Calculated properties

## MgZnGeO4 (Cmc21)
r2SCAN+D3(BJ) results
remark: doubtful: it includes the strain energy of another functional's geometry
enthalpy of formation: -2.09 eV per atom

## In3P2As (I-4m2)
PBEsol results
bulk modulus B: 63 GPa

## Mn$_2$AlB$_2$ MAB phase
BEEF-vdW results
D(E) averaged from about 0.2 eV below to about 0.2 eV above E$_F$: 0.494 states/eV per atom
spin polarization near the Fermi level: 25.44 %
max. atomic spin moment m$_s$: 0.395 μ_B
expt.: ordered moment 0.71 μB (for Mn, 1.6 K, neutron powder diffraction)

## GeSi5 (Imm2), +3% uniaxial strain along [001]
sX-LDA results
calculated lowest direct bandgap: 1.377 eV

## Hf3Zn2Sn (P4/mmm)
r2SCAN results
intrinsic resistivity at 300 K: 42.2 μΩ·cm

## calcium cadmium oxide (Ca$_2$CdO$_3$) (P$\bar{3}$m1, trigonal)
r2SCAN results
lowest optical phonon frequency at Γ (imaginary shown as negative): 110.1 cm-1
ε$_∞$ (isotropic average): 3.991
long-wavelength refractive index n$_∞$ averaged over polarisation directions: 1.998
birefringence Δn (n$_e$ − n$_o$): -0.033

## zirconium copper silicide (ZrCuSi$_2$) (P4/nmm, tetragonal), constrained to the ZrCuGe$_2$ lattice
HSE06 results
remark: without LO-TO splitting
highest-frequency Γ mode without LO–TO splitting: 319 cm-1

## Mg2ZnCdSn2O8 (Imm2)
r2SCAN results
electron effective mass: 0.27 m_e

## indium aluminum nitride (InAlN$_2$) (R$\bar{3}$m, rhombohedral)
r2SCAN results
lattice parameter a: 3.076 Å
unit cell dimension c: 15.29 Å
crystallographic density D$_x$: 6.753 g/cm3
mean NN distance: 2.141 Å
shortest N nearest-neighbour distance: 2.091 Å
maximum first-shell N–neighbour separation r$_{max}$: 2.289 Å

## tetragonal lithium mercury tin telluride (Li2HgSnTe4) (#121)
vdW-DF2 results
calculated lowest direct bandgap: 0.209 eV

## rutile SnO$_2$ (P4$_2$/mnm, tetragonal), +3.6% equibiaxial strain in (110)
PBEsol+D3 results
ΔE vs. the undeformed cell: 45.81 meV atom⁻¹
average in-plane normal stress (+ tensile, − compressive): 15.68 GPa

## rubidium mercury phosphide (Rb$_4$HgP$_2$) (R$\bar{3}$m, rhombohedral)
PBEsol results
lowest optical phonon frequency at Γ (imaginary shown as negative): 38.90 cm-1

## In$_5$P$_3$Sb$_2$ (I$\bar{4}$m2, tetragonal)
BEEF-vdW results
lowest optical phonon frequency at Γ (imaginary shown as negative): 29.04 cm-1

## PbGa$_2$S$_2$Se$_2$ (Cccm, orthorhombic)
optB88-vdW results
calculated energy band gap: 1.94 eV

## LiTiNO (Pmmn, orthorhombic)
PBEsol results
bulk modulus B: 154 GPa

## hafnium gallium boride (Hf$_2$GaB$_6$) (P6/mmm, hexagonal)
PBEsol results
mean atomic volume: 9.6 Å3/atom